| formula | symmetry | system | functional | remark | result | observed |
|---|---|---|---|---|---|---|
| Mn5 Pt6 Sb5 | #82 | - | DFT (r2SCAN) | - | theoretical density 11.06 g/cm^3; formation energy ΔEcp relative to the most competing phases 110 meV/atom; cohesive energy of the solid 4.46 eV per atom; density of states at the Fermi energy 0.42 per eV per atom | - |
| C1 N1 Ta2 | #194 | - | DFT (r2SCAN) | - | V/N 11 Å³ per atom | - |
| Ag2 Hg1 S2 Sn1 Te2 | #5 | - | a search for surface states (r²SCAN+rVV10) | - | theoretical intrusion of empty surface bands into the bulk gap 0.00 eV; theoretical intrusion of filled surface bands into the bulk gap 0.00 eV; theoretical energy range of the band gap covered by surface states 0.00 eV | - |
| Hf7 Hg6 Ti2 | #165 | - | DFT (r2SCAN) | - | theoretical density 13.15 g/cm^3; formation energy ΔEcp relative to the most competing phases 137 meV/atom; cohesive energy of the solid 3.79 eV per atom; density of states at the Fermi energy 0.56 per eV per atom | - |
| K1 N1 O3 | #167 | - | r²SCAN+rVV10 | - | incompressibility 20 GPa | - |
| GeSi2C3 | Cmc21 | (310) surface | r²SCAN+rVV10 | - | specific surface energy 2.7 J/m² | - |
| Cs1 I1 Se4 Si12 Te8 Zr12 | #65 | - | r²SCAN+rVV10 | - | modulus of elasticity in shear 38 GPa; tensile modulus 92 GPa | - |
| Pd1 Pt1 Si2 | #31 | - | DFT (r2SCAN) | - | incompressibility 177 GPa | - |
| Ba24 In15 P32 Sb1 | #1 | - | HSEsol | - | V/N 29 Å³ per atom | - |
| Co1 Fe1 | #227 | - | DFT (r2SCAN) | - | V/N 11 Å³ per atom | Co1 Fe1 (Pm-3m): volume 11.66 Å³/atom (diffraction) |
| Hf2 O6 Th1 | #62 | - | hybrid DFT (HSE06) | - | theoretical Eg (direct) 6.52 eV; theoretical density 9.44 g/cm^3; formation energy ΔEcp relative to the most competing phases 49 meV/atom | - |
| Bi1 O2 Y2 | #164 | (01-12) face | DFT (r2SCAN) | - | E_vac − EF 3.6 eV | - |
| ordered NaMg0.75Zn0.25H3 | #2 | - | DFT (r2SCAN) | - | V/N 11 Å³ per atom | - |
| alpha-HfNI | - | (001) face | DFT (r2SCAN) | - | specific surface energy 0.0 J/m² | - |
| Ba1 Nb3 O9 Rb1 Ta2 | #99 | - | DFT (r2SCAN) | - | incompressibility 203 GPa | - |
| Ac1 S4 Y2 | #63 | - | DFT (r2SCAN) | - | V/N 25 Å³ per atom | - |
| Ag1 I1 | #164 | (10-13) face | r²SCAN+rVV10 | - | specific surface energy 0.2 J/m² | - |
| TiSnMoO7 | P21/m | (001) surface | HSE06, as a correction to r²SCAN+rVV10 | - | HSE06 ionisation potential (IP) 9.74 eV; HSE06 electron affinity 6.53 eV | - |
| 2H Cu3Al martensite | - | (001) face | r²SCAN+rVV10 | - | specific surface energy 1.7 J/m² | - |
| ordered CdTe0.5Se0.5 | #115 | - | HSE06+D3 | - | net magnetic moment μ 0.0 Bohr magnetons per atom | - |
| Ca6 Cu22 Mg1 | #160 | H_i | DFT (r2SCAN) | in a cell of 29 atoms | binding energy for single-H insertion 1.11 eV; lattice volume expansion due to a single hydrogen interstitial -5.9 Å^3 | - |
| Mn5RuN2 | Cmmm | - | DFT (r2SCAN) | - | modulus of elasticity in shear 89 GPa; tensile modulus 221 GPa | - |
| Ba3 Bi3 K2 | #193 | - | r²SCAN+rVV10 | - | modulus of elasticity in shear 8 GPa; tensile modulus 21 GPa | - |
| N8 Y2 Zr5 | #166 | - | DFT (r2SCAN) | - | net magnetic moment μ 0.0 Bohr magnetons per atom | - |